As substituting for Ge (site 2 of 3) in GeSi in #5 (1 of 15 replaced) was studied in GFN1-xTB (tight binding), where its calculated widest DOS gap near the Fermi level E_F equals 0.369 eV and its calculated gap between the highest occupied and lowest unoccupied levels equals 0.000 eV. Experiment gives Si0.5Ge0.5 (alloy, amorphous) an optical gap of 1.45 eV (film, hydrogenated a-Si,Ge:H, about 50 at.% Ge, glow discharge, Tauc plot).
Within DFT-PBEsol, a neutral vacancy on the F sublattice (site 1 of 3) in CrF₅Sr in #15 (28-atom supercell) is found to have a calculated widest DOS gap near the Fermi level E_F of 0.771 eV and a calculated gap between the highest occupied and lowest unoccupied levels of 0.558 eV.
Ga₃O₁₄SbSi₂Sr₃ in #150 was studied in M06-2X, where its calculated widest DOS gap near the Fermi level E_F equals 8.641 eV and its calculated gap between the highest occupied and lowest unoccupied levels equals 8.641 eV.
HfS₈TiZr₂ in #1 was studied in r²SCAN+rVV10, where its calculated widest DOS gap near the Fermi level E_F equals 0.723 eV and its calculated gap between the highest occupied and lowest unoccupied levels equals 0.723 eV.
Ti substituting for Ca (11-fold site) in Ca₃OSi in #74 (16.7% Ti doping) was studied in PBE0-1/3, where its calculated widest DOS gap near the Fermi level E_F equals 0.866 eV, its calculated gap between the highest occupied and lowest unoccupied levels equals 0.866 eV, its total spin magnetic moment of the cell equals 2 μB and its largest atomic spin magnetic moment equals 1.357 μB. In the lab, undoped Ca3OSi (Imma) shows a band gap of 0.87 eV (powder, diffuse reflectance).
Within DD-r²SCANH, P substituting for O (3-fold site) in beta-B₂O₃ (1 of 18 replaced) (remark: doubtful) is found to have a calculated widest DOS gap near the Fermi level E_F of 4.971 eV. Experimentally, undoped B2O3 (α, hexagonal, P3121) has a band gap of 9.0 eV.
Al₃GaInSb₅ in #8 was studied in hybrid DFT (HSE06), where its calculated widest DOS gap near the Fermi level E_F equals 1.379 eV and its calculated gap between the highest occupied and lowest unoccupied levels equals 1.379 eV.
Sn substituting for Zn in B3 OZn (1 of 16 replaced) was studied in hybrid DFT (HSE06), where its calculated widest DOS gap near the Fermi level E_F equals 1.694 eV and its calculated gap between the highest occupied and lowest unoccupied levels equals 1.694 eV. Experimentally, undoped OZn (zinc blende, F-43m) has a band gap of 3.27 eV.
Within HSE06+D3(BJ), a neutral Zr antisite on the Hf site (site 4 of 4) in Hf₄SSe₉Zr in #156 (45-atom supercell) is found to have a calculated widest DOS gap near the Fermi level E_F of 1.056 eV and a calculated gap between the highest occupied and lowest unoccupied levels of 1.056 eV.
Bi substituting for Sb (site 2 of 2) in In₂PSb in #1 (1 of 9 replaced) was studied in hybrid DFT (HSE06), where its calculated widest DOS gap near the Fermi level E_F equals 0.440 eV and its calculated gap between the highest occupied and lowest unoccupied levels equals 0.440 eV.
HoO₄V in #141 was studied in r²SCAN0 (remark: doubtful), where its calculated widest DOS gap near the Fermi level E_F equals 5.459 eV. Experiment gives HoO4V (I41/amd) a band gap of 3.79 eV (optical absorption).
Within DD-RSH-CAM, Cs₂F₆KRh in #225 is found to have a calculated widest DOS gap near the Fermi level E_F of 9.252 eV and a calculated gap between the highest occupied and lowest unoccupied levels of 9.252 eV.